As measured, Kr (fcc, Fm-3m) at ambient pressure has a = 5.81 Å (below -157.39 C) and a density of 3 g/cm³ (85 K, X-ray). When Kr (Fm-3m) (at 1.5 GPa) is calculated with HSE06+D3, the lattice constant a is 5.426 Å, the density is 3.485 g/cm³, the mean distance to the nearest neighbour is 3.836 Å, the shortest distance from Kr to its first shell of neighbours is 3.836 Å, the longest distance from Kr to its first shell of neighbours is 3.836 Å and the change in volume is -26.82 %. When LiPbCoH6 (P3m1) is calculated with HSE (remark: doubtful: it includes the strain energy of another functional's geometry), the formation energy is -0.02 eV per atom. We ran r2SCAN+SOC on C15 NpNi<sub>2</sub> and found that its density of states within about 0.2 eV of the Fermi level is 1.267 states/eV per atom, its largest spin moment on one atom is 3.349 μB and its largest orbital moment on one atom, in size is 2.133 μB. We ran AM05 on Ba<sub>4</sub>Hf<sub>3</sub>SnO<sub>12</sub> (P4/mmm) and found that its theoretical band gap is 2.56 eV. When unstrained BaNb2O6 (C2221) is measured, the band gap is 3.77 eV (powder, diffuse reflectance). We ran B3LYP on BaNb2O6 (Pmma) (+2.4% biaxial strain in the (001) plane) and found that its theoretical band gap is 3.50 eV. We ran PET-OMat-S (machine-learned potential) on Hf<sub>2</sub>MgSi<sub>2</sub> (Immm) and found that its lowest optical phonon at the zone centre (negative if imaginary) is 70.93 cm⁻¹. We ran r²SCAN on RbPtF<sub>6</sub> (R-3m) (remark: doubtful) and found that its formation energy is -1.90 eV per atom. We ran DFT-LDA on Cs<sub>3</sub>RbBr<sub>4</sub> (Im-3m) (constrained to the Cs<sub>3</sub>RbCl<sub>4</sub> lattice) and found that its theoretical smallest direct gap is 4.309 eV.